First-principles data

| formula | symmetry | case | functional | remark | result | lab value |
|---|---|---|---|---|---|---|
| HfTi3N4 | P4/mmm | -1% biaxial strain in the (001) plane | GGA-PBE | - | density of states within about 0.2 eV of the Fermi level 0.420 states/eV per atom; energy relative to the unstrained cell 4.478 meV/atom; mean in-plane stress, positive in tension -6.694 GPa | - |
| VHf2NbC4 | Pmmm | -3% biaxial strain in (001), no Poisson relaxation | r²SCAN | - | density of states within about 0.2 eV of the Fermi level 0.330 states/eV per atom; mean in-plane stress, positive in tension -23.53 GPa | - |
| BaSi | Cmcm | +3% biaxial strain in the (001) plane, other dimensions held | GGA-PBE | - | density of states within about 0.2 eV of the Fermi level 0.354 states/eV per atom; energy relative to the unstrained cell 14.10 meV/atom; mean in-plane stress, positive in tension 2.209 GPa | - |
| hcp Ru | P63/mmc | at 10 GPa | DFT-LDA | - | density of states within about 0.2 eV of the Fermi level 0.753 states/eV per atom; mean Fermi velocity 6.910 10⁵ m/s | - |
| L10 FePt | P4/mmm | - | MS2 | - | density of states within about 0.2 eV of the Fermi level 0.600 states/eV per atom; mean Fermi velocity 5.566 10⁵ m/s; spin polarisation near the Fermi level -39.31 %; largest spin moment on one atom 3.053 μB | ordered moment 2.8 μB (for Fe, by neutron diffraction, on a bulk sample) |
| Ga3AlN3P | P3m1 | +6.75% shear strain between [0001] and [1-100] | DFT-LDA | - | density of states within about 0.2 eV of the Fermi level 0.056 states/eV per atom; energy relative to the unstrained cell 11.83 meV/atom; shear stress 4.266 GPa | - |
| Co2NF | R3m | - | r²SCAN+rVV10 | - | density of states within about 0.2 eV of the Fermi level 0.288 states/eV per atom; mean Fermi velocity 3.128 10⁵ m/s; spin polarisation near the Fermi level 13.33 %; largest spin moment on one atom 2.043 μB | - |
| B2 rhodium aluminide | - | - | GGA-PBE | - | density of states within about 0.2 eV of the Fermi level 0.296 states/eV per atom; mean Fermi velocity 5.391 10⁵ m/s; shear modulus (Hill average) 91.53 GPa; Young's modulus (Hill average) 237.7 GPa; elastic constant C11 290.3 GPa; elastic constant C12 149.7 GPa | - |
| WNbS4 | P-6m2 | - | vdW-DF-cx | - | density of states within about 0.2 eV of the Fermi level 0.432 states/eV per atom | - |
| ZrTa2WC4 | Cmmm | +3% biaxial strain in (010), no Poisson relaxation | r²SCAN | - | density of states within about 0.2 eV of the Fermi level 0.312 states/eV per atom | - |
| SrHfZn2 | P4/mmm | +2% uniaxial strain along [001], other dimensions held | GGA-PBEsol | - | density of states within about 0.2 eV of the Fermi level 0.597 states/eV per atom; energy relative to the unstrained cell 2.280 meV/atom; uniaxial stress, positive in tension 1.932 GPa | - |
| Sb5Sn | R32 | using the Au5Sn cell parameters | r²SCAN | - | density of states within about 0.2 eV of the Fermi level 0.445 states/eV per atom | - |
| zinc-blende indium monobismuthide | - | under biaxial strain of -1.6% in the (110) plane | r²SCAN | doubtful | density of states within about 0.2 eV of the Fermi level 0.061 states/eV per atom | - |
| PtPdGeSi | P21/m | - | optB88-vdW | - | density of states within about 0.2 eV of the Fermi level 0.291 states/eV per atom | - |
| CaF2-type cobalt disilicide | - | under biaxial strain of -3% in the (001) plane | r²SCAN | - | density of states within about 0.2 eV of the Fermi level 0.323 states/eV per atom; mean Fermi velocity 7.699 10⁵ m/s | - |
| Ru2Ni | P-62m | - | GGA-PBE | - | density of states within about 0.2 eV of the Fermi level 1.212 states/eV per atom | - |
| CoNiIn2 | P4/mmm | under biaxial strain of +2% in the (100) plane | WC | - | density of states within about 0.2 eV of the Fermi level 0.581 states/eV per atom; mean Fermi velocity 4.469 10⁵ m/s; spin polarisation near the Fermi level 2.40 %; largest spin moment on one atom 0.477 μB | - |
| CrNiTe2 | P-3m1 | ε_[11-20] = +3%, uniaxial | GGA-PBEsol | - | density of states within about 0.2 eV of the Fermi level 0.682 states/eV per atom; mean Fermi velocity 3.842 10⁵ m/s; spin polarisation near the Fermi level 30.24 %; largest spin moment on one atom 2.842 μB; energy relative to the unstrained cell 4.282 meV/atom; uniaxial stress, positive in tension 2.370 GPa | - |
| niobium(IV) sulfide | - | 2D sheet | GGA-PBEsol | - | density of states within about 0.2 eV of the Fermi level 0.621 states/eV per atom | - |
| Fe2CoNiB4 | Pm | +2% biaxial strain in (001), no Poisson relaxation | vdW-DF | - | density of states within about 0.2 eV of the Fermi level 0.520 states/eV per atom; spin polarisation near the Fermi level -52.68 %; largest spin moment on one atom 0.932 μB | - |
| VMoSe4 | P-6m2 | using the NbMoSe4 cell parameters | r²SCAN+rVV10 | - | density of states within about 0.2 eV of the Fermi level 0.097 states/eV per atom; spin polarisation near the Fermi level 1.07 %; largest spin moment on one atom 1.149 μB | - |
| SrCa | P4/mmm | - | GGA-PBE | - | density of states within about 0.2 eV of the Fermi level 1.237 states/eV per atom; mean Fermi velocity 2.796 10⁵ m/s | - |
| MoReSe4 | P-6m2 | - | r²SCAN+rVV10 | - | density of states within about 0.2 eV of the Fermi level 0.596 states/eV per atom | - |
| ZrVP2Cl2 | - | 2D sheet, using the ZrVAs2Cl2 cell parameters | DFT-LDA | - | density of states within about 0.2 eV of the Fermi level 0.727 states/eV per atom; spin polarisation near the Fermi level 55.41 %; largest spin moment on one atom 0.686 μB | - |